Simulation summary

InGaAlP3 (Imm2) was studied in HSE06@PBE, where its computed band gap Eg equals 2.22 eV. The (11-20) surface of MgPbSSe (R3m) (4.0 Å film) was studied in HSE06, where its computed band gap Eg equals 3.30 eV. Within GW (G₀W₀@PBEsol), tetragonal Mg2SO (P4/mmm) is found to have a computed band gap Eg of 4.62 eV. tetragonal Lu2HgCd (I4/mmm) was studied in revPBE, where its computed band gap Eg equals 0.00 eV. In the lab, bulk CdTe (sphalerite, F-43m) shows a band gap of 1.5 eV (at Γ). Within PBEsol, the (110) surface of zinc-blende CdTe (F-43m) (7.0 Å film) is found to have a computed band gap Eg of 1.52 eV. Within HSE06, monoclinic Y2GeSiO7 (Cm) is found to have a computed band gap Eg of 6.15 eV. orthorhombic TiZrNbN3 (Fmm2) was studied in PBEsol, where its computed band gap Eg equals 0.00 eV. When Ga2AsP (alloy, F-43m) is measured, the band gap is 2.0 eV (300 K). CuAu-ordered Ga2AsP (P-4m2) was studied in PBEsol, where its computed band gap Eg equals 1.04 eV. Within HSE06, monoclinic Mg2CdZnO4 (Cm) is found to have a computed band gap Eg of 2.68 eV. The (0001) surface of LiZn3 (P63/mmc) (4.4 Å film) was studied in PBE, where its computed band gap Eg equals 0.00 eV. Within PBEsol, monoclinic Y3GaSc6N10 (Pm) is found to have a computed band gap Eg of 0.23 eV. Within PBE, the (010) surface of GaAl2As2P (Cm) (4.0 Å film) is found to have a computed band gap Eg of 1.94 eV. Within PBE+D3(BJ), a freestanding sheet of monoclinic Zn2Sn2Se3Te3 (Cm) (1 layer) is found to have a computed band gap Eg of 0.00 eV. In experiments on Te (P3121), the band gap is 0.34 eV (300 K). trigonal Te was studied in HSE06, where its computed band gap Eg equals 0.58 eV. A (11-20) film of GaAlP2 (about 8 Å thick ({110} on the underlying cubic axes), with As for the outermost P) was studied in HSE06@PBE, where its computed band gap Eg equals 1.73 eV. monoclinic AgCuO2(010) (C2/m) (5.7 Å film) was studied in PBE, where its computed band gap Eg equals 0.00 eV.